Computed values

Crystal; Symmetry; System; Theory; Remark; Result; experiment
Nb4CoSi (niobium cobalt silicide); P4/mcc, #124; -; isotropic Eliashberg theory in r2SCAN; -; isotropic Eliashberg T_c 6.3 K; superconducting temperature = 6 K
Hg(SCN)Cl; Pnma, #62; -; r2SCAN+rVV10; -; "lowest Γ-point optical vibrational wavenumber 23 cm^-1; top of the phonon spectrum at Γ with the LO–TO correction applied 2149 cm^-1"; -
Hf2Cl7; C2; -; r2SCAN+rVV10; -; mean atomic volume 27.3 Å^3/atom; -
LaInSiS4; Pna2_1, #33; -; r²SCAN; -; mean atomic volume 26.9 Å^3/atom; -
NaTlCl4; P4/nbm; -; r²SCAN; -; E_f -1.21 eV per atom; -
RaSr; Pm-3m; -; r²SCAN; -; E_f 0.04 eV per atom; -
1T-TiSeS; P3m1, #156; -; r2SCAN+rVV10; -; E_f -1.41 eV per atom; -
CaAl2S4 (calcium aluminum sulfide); I-4, #82; compare: structure; PBEsol; -; "V_0 (PBEsol) 22.01 Å^3/atom; PBEsol formation enthalpy ΔH_f at 0 K -1.380 eV per atom"; -
LiFeO2 (lithium iron oxide); Fd-3m, #227; -; r2SCAN+U; -; "site magnetic moment (max.) 4.01 Bohr magnetons; magnetization 1.59 T; magnetic energy difference ΔE = E_other − E_FM (lowest-energy other order) 2.3 meV per magnetic atom"; LiFeO2 (tetragonal, I41/amd): ordered moment = 4.5 μB (for Fe, 77 K)
Mg2IrH3; Cmmm; -; r²SCAN; -; mean atomic volume 11.1 Å^3/atom; -
NaLuSi (sodium lutetium silicide); F-43m, #216; temperature: 300, grain: 50; r²SCAN; -; "κ_L along the highest-κ direction at 300 K (r2SCAN, BTE) 13.28 W/mK; minimum over directions of the lattice thermal conductivity κ_l at 300 K from r2SCAN Boltzmann transport 13.28 W/mK; r2SCAN Boltzmann-transport lattice thermal conductivity anisotropy (highest/lowest direction) at 300 K 1.00; average lattice thermal conductivity κ_L at 300 K without isotope scattering (Boltzmann transport equation, r2SCAN) 13.29 W/mK; mean relative spectral width of the phonon modes at 300 K from Boltzmann transport theory at the r²SCAN level 1.8 %; relative coherence contribution to the lattice thermal conductivity at 300 K (BTE, r2SCAN) 0.0 %"; -
rock-salt ZrN; -; -; LDA; -; "1/α at 30.4 nm (TDDFT) 6.4 nm; 1/α at 58.4 nm (TDDFT) 8.8 nm; TD-DFT reflectivity R at λ = 30.4 nm 7.09 %; TD-DFT reflectivity R at λ = 58.4 nm 19.0 %"; -
KGeH3; Cm, #8; -; G₀W₀@r2SCAN (with r2SCAN's spin-orbit coupling added); -; "minimum vertical band gap from one-shot GW with spin-orbit coupling 4.97 eV; calculated minimum direct gap minus fundamental gap from G0W0 with spin-orbit coupling 0.18 eV"; -
Ca2H2Br; P-3m1; -; r2SCAN+rVV10; -; mean atomic volume 18.2 Å^3/atom; -
BaPb2S3 (barium lead sulfide); C2/m, #12; -; r2SCAN+rVV10; -; mean atomic volume 28.4 Å^3/atom; -
intermetallic LaIn2Sn; P4/mmm, #123; -; r²SCAN; -; mean atomic volume 27.4 Å^3/atom; -
Tl2SeO3; Cm, #8; -; r2SCAN+rVV10; without LO-TO splitting; highest-frequency Γ mode without LO–TO splitting 794 cm^-1; -
ScIrSi2; Pnma; -; isotropic Eliashberg theory in PBEsol; -; isotropic Eliashberg T_c 0.0 K; -
paraelectric SbSI; Pnma, #62; -; HSE06; -; calculated energy band gap 2.30 eV; optical gap = 1.95 eV (paraelectric, 300 K, optical absorption edge)
AlB3O6; Iba2, #45; -; r2SCAN+rVV10; -; "density 2.82 g/cm^3; atomization energy per atom 6.57 eV per atom"; -
Cu3VO4 (copper vanadium oxide); I-42m, #121; temperature: 900, doping: 19; r²SCAN; -; "electron inertial (conductivity) effective mass at 900 K for n = 10¹⁹ cm⁻³ 0.70 m_0; n-type complexity factor N_v*K* at 900 K and n = 10¹⁹ cm⁻³ 0.9; maximum n-type power factor along the best axis at 900 K (τ = 10 fs) 18.4 μW/(cm K²); conductivity effective mass m*_c for 10¹⁹ cm⁻³ p-type doping at 900 K 5.84 m_0; complexity factor at 900 K under 10¹⁹ cm⁻³ hole doping 0.90; p-type PF_max (best axis, 900 K, τ = 10 fs) 30.5 μW/(cm K²)"; -
Ge2O3Te; Ima2, #46; -; r²SCAN; -; ε_static (polaron model input) 5.8; -
ThCl2 (thorium chloride); R-3m, #166; -; r2SCAN+rVV10; -; "density 6.47 g/cm^3; atomization energy per atom 5.11 eV per atom; DOS at E_F 0.429 per eV per atom"; -
CaCl2 (calcium chloride); Pa-3, #205; -; HSE06; -; calculated minimum direct band gap 6.89 eV; CaCl2 (Pnnm): band gap = 10.5 eV (single crystal, XPS and quantum yield)